DFT results

Formula	Symmetry	Case	Theory	Remark	Formation energy per atom [eV atom⁻¹]	measured
hexagonal WMoN₂	P-6m2, No. 187	-	PW91	doubtful: it includes the strain energy of another functional's geometry	-0.46	-
Mg2CdCaS4	Cm	-	DFT-r2SCAN	-	-1.53	-
monoclinic Ge₄SSe₂Te	Pm, No. 6	-	DFT (LDA)	doubtful: it includes the strain energy of another functional's geometry	-0.17	-
NaZn2Al2	I4/mmm	-	optB88-vdW	doubtful: it includes the strain energy of another functional's geometry	0.07	-
monoclinic Ta₂Ru₂RhCo₃	C2/m, No. 12	-	DFT-PBEsol	-	-0.24	-
tetragonal KCuO	I4/mmm, No. 139	-	LAK	doubtful: it includes the strain energy of another functional's geometry	-1.22	-
monoclinic Ti₃VC₂N₂	Cm, No. 8	-	PET-MAD-S 1.6 (machine-learned potential)	-	-1.40	-
orthorhombic LaNiZnSi	Cmmm, No. 65	-	SevenNet-0 (machine-learned potential)	-	-0.60	-
monoclinic YSc₂Ga₃N₆	Cm, No. 8	-	DFT-PBEsol	-	-1.00	-
rhombohedral Hg₂SeTe	R-3m, No. 166	-	DFT-PBE	-	-0.06	-
monoclinic Pd₂Au₃In₂Ge₃	P2/m, No. 10	-	DFT-PBEsol	-	-0.14	-
monoclinic Te₈S	C2, No. 5	-	DFT-PBEsol	-	0.01	-
double perovskite Ba₂CdOsO₆	-	-	rev-vdW-DF2	-	-2.04	-
RbLi2Sb	Fm-3m	-	MACE-MPA-0 (machine-learned potential)	-	-0.41	-
tetragonal SnZn₃O₄	P4/mmm, No. 123	-	DFT-PBE	doubtful: it includes the strain energy of another functional's geometry	-0.97	-
monoclinic Mo₄S₅Se₃	Pm, No. 6	Pm order with 35% unlike pairs	SevenNet-l3i5+D3(BJ) (machine-learned potential)	-	-0.88	-
MnVBi2Br2	Pm	-	SevenNet-0 (machine-learned potential)	not the ground state	-0.22	-
SnTiSSe3	P3m1	-	r2SCAN+D3(BJ)	-	-0.88	-
rhombohedral HfTi₄V₂N₇	R3m, No. 160	-	DFT-PBE	-	-1.46	-
tetragonal MgAs₂O₆	P-42₁m, No. 113	-	DFT-r2SCAN	doubtful: it includes the strain energy of another functional's geometry	-1.63	-
monoclinic W₄Se₅Te₃	Cm, No. 8	-	DFT-PBEsol	doubtful: it includes the strain energy of another functional's geometry	-0.30	-
trigonal InGaAlSb₃	P3m1, No. 156	-	PET-MAD-S 1.6 (machine-learned potential)	-	-0.23	-
monoclinic GaAlP₂	Cm, No. 8	Cm order with 50% unlike pairs	AM05	doubtful: it includes the strain energy of another functional's geometry	-0.47	-
monoclinic PtAs₂	C2/c, No. 15	-	PET-OMat-S (machine-learned potential)	-	-0.31	PtAs2 (Pa-3): formation enthalpy = -176 kJ/mol (give or take 0.051, at 298 K, from decomposition pressures by torsion effusion)